Computed values

compound & symmetry & case & functional & remark & result & experiment \\
\hline
InGaAlSb3 & Imm2 & at 300 K & r2SCAN+rVV10 & - & lattice thermal conductivity along the a axis 16 W/m-K; lattice contribution to the b-axis thermal conductivity 17 W/m-K; lattice thermal conductivity along the c axis 10 W/m-K & - \\
half-Heusler RhMnSb & - & - & DFT (PBEsol) & - & Drude plasma energy ħω_p in the majority-spin channel 4.1 eV; Fermi-level DOS of majority-spin electrons 0.38 per eV per atom; λep for majority-spin carriers 0.46; spin-resolved λtr for the majority channel 0.49; plasma frequency of the minority-spin carriers 1.5 eV; Fermi-level DOS of minority-spin electrons 0.22 per eV per atom & - \\
silver(II) hexafluoroantimonate & P-1 & - & r2SCAN+rVV10 & - & percentage lattice strain Δa/a at 1% volume dilatation 0.51; per cent change in b-axis length for a unit-cell volume change of 1 per cent 0.35; linear strain along c (%) per 1% increase in volume 0.28 & - \\
weberite-type TaHo3O7 & - & - & DFT (r2SCAN) & - & high-frequency dielectric constant ε∞ 4.21; lattice contribution to the static dielectric constant 17.6; index of refraction 2.05; birefringence δ 0.045; optical reflectivity at photon energies below Eg 0.119; electronic part of the polarisability (αel) 17.8 Å³ per formula unit & - \\
AlScCa2S5 & Cmc21 & - & DFT (r2SCAN) & - & strongest IR peak position 239 cm^-1; maximum IR mode intensity 779 km/mol; infrared intensity sum 4914 km/mol; maximum polar-mode LO frequency ωLO 537 cm^-1 & - \\
Ti2InN & P63/mmc & - & DFT (r2SCAN) & - & thermal expansion coefficient along the a axis at 300 K 11.8 ppm/°C; b-axis CTE at 300 K 11.8 ppm/°C; linear thermal expansion coefficient along the c axis at 300 K 3.8 ppm/°C & - \\
V4Mn3CaO12 & C2/m & Ca 2p3/2 core level & r2SCAN+U & The crystal has few states at the Fermi level, so the lifted electron may raise that level in the supercell, and the energy with it. In r2SCAN such crystals' lines lay up to 0.8 eV above those with the electron taken out & XPS binding energy referenced to EF 348.08 eV & - \\
hexagonal lithium manganese borate & - & - & r2SCAN+U & - & V/N 10.1 Å^3/atom & volume 10.11 Å³/atom (diffraction) \\